First-principles data

As measured, Ag2MgZn (Fm-3m) has a = 6.452 Å (diffraction). We ran r2SCAN meta-GGA on Ag2MgZn (Fm-3m) and found that its lattice constant a is 6.422 Å.